Calculated properties

Q: What does DFT-r2SCAN give for In3IrAu2 [P4/mmm] (on the lattice of Mg3IrAu2)?
A: The mean distance to the nearest neighbour is 2.765 Å and the mean distance from the In site to its 14 nearest neighbours is 2.964 Å.

Task: estimate the PET-OMAD-S (machine-learned potential) result for TiAl$_7$ [P2/m].
Answer: volume 16.0 Å³/atom

Q: What does DFT-PBEsol give for AgNb$_3$O$_8$ [C2/c]?
A: The static dielectric constant is 32.4.

Task: estimate the MACE-MPA-0 (machine-learned potential) result for ZnCd$_3$STe$_3$ [P3m1].
Answer: volume 32.6 Å³/atom

Task: estimate the DFT (LDA) result for CsSrCO3F [P-6m2] (remark: doubtful: it includes the strain energy of another functional's geometry).
Answer: formation energy -2.70 eV/atom

Task: estimate the PET-OMat-S (machine-learned potential) result for GeSi$_6$C [R3m] (uniaxial strain ∥ [1$\bar{1}$00]: +1.6%).
Answer: lowest optical phonon at the zone centre (negative if imaginary) 86.47 cm⁻¹

Task: estimate the TPSS result for Ag4Br2I3Cl3 [Cm] (remark: doubtful: it includes the strain energy of another functional's geometry).
Answer: formation energy -0.24 eV/atom

Q: What does DFT-r2SCAN give for dolomite CaMgC$_2$O$_6$ [R$\bar{3}$]?
A: The lowest optical phonon at the zone centre (negative if imaginary) is 152.2 cm⁻¹.

Task: estimate the r²SCAN-L result for TiAg$_3$ [P6$_3$/mmc] ((0001)-plane biaxial strain: -2%).
Answer: density of states within about 0.2 eV of the Fermi level 0.866 states/eV per atom, spin polarisation near the Fermi level 39.96 % and largest spin moment on one atom 1.039 μB

Task: estimate the DFT-HSE06 result for NbTaWMo [Pmmm].
Answer: volume 16.6 Å³/atom

Q: What does DFT-PBEsol give for Be$_3$CdS$_2$Se$_2$ [R3m]?
A: The elastic constant C13 is 41.31 GPa, the elastic constant C33 is 178.6 GPa, the elastic constant C44 is 31.27 GPa, the Poisson's ratio (Hill average) is 0.278, the longitudinal speed of sound in a polycrystal is 5.471 km/s and the transverse speed of sound in a polycrystal is 3.034 km/s.

Q: What does DFT-r2SCAN give for LaYP2 [P4/mmm]?
A: The bulk modulus is 81 GPa.

Task: estimate the DFT-r2SCAN result for LuCoC2 [Amm2].
Answer: density of states within about 0.4 eV of the Fermi level 0.391 states/eV per atom and highest zone-centre vibration of the computed cell 1331 cm⁻¹

Task: estimate the evGW@r²SCAN result for BaTa$_2$As$_2$O$_{11}$ [R$\bar{3}$m] ((11$\bar{2}$0)-plane biaxial strain: +1.2%).
Answer: calculated band gap 5.57 eV

Q: What does DFT-PBEsol give for Zn$_7$SeS$_5$Te [Cm]?
A: The bulk modulus is 71 GPa.

Q: What does DFT-PBEsol give for ZrTiAl6 [P4/mmm] (remark: without LO-TO splitting)?
A: The highest zone-center phonon is 341 cm-1.

Q: What does SCAN give for SnGe$_3$C$_2$ [Cm] (8 GPa)?
A: The calculated band gap is 0.00 eV.

Q: What does DFT-HSE06 give for Th$_4$N$_4$BrCl$_3$ [I4mm]?
A: The calculated band gap is 3.65 eV.

Q: What does DD-r²SCANH give for InAl$_5$GaP$_4$Sb$_3$ [Cm]?
A: The calculated band gap is 1.07 eV.

Measurements on MgNb2O6 (Pbcn) find an optical gap of 4.2 eV (single crystal, 15 K, optical absorption edge).
Q: What does DFT-HSE06 give for columbite-type MgNb$_2$O$_6$?
A: The calculated band gap is 5.20 eV.

Q: What does r²SCAN+D4 give for O [Cmcm]?
A: The volume is 11.6 Å³/atom.

Task: estimate the RPA@r²SCAN result for HfSi$_3$C$_4$ [R3m].
Answer: formation energy -0.17 eV/atom

Measurements on Si0.5Ge0.5 (alloy, amorphous) find an optical gap of 1.43 eV (film, hydrogenated a-Si,Ge:H, about 50 at.% Ge, magnetron sputtered, Tauc plot).
Task: estimate the HSE12 result for SiGe [I2$_1$2$_1$2$_1$].
Answer: calculated band gap 1.17 eV

Task: estimate the r²SCAN+SOC result for Ta$_4$Nb$_4$MnFe [Cmmm] (uniaxial strain ∥ [010]: +2.4%).
Answer: density of states within about 0.2 eV of the Fermi level 0.691 states/eV per atom and uniaxial stress, positive in tension 5.125 GPa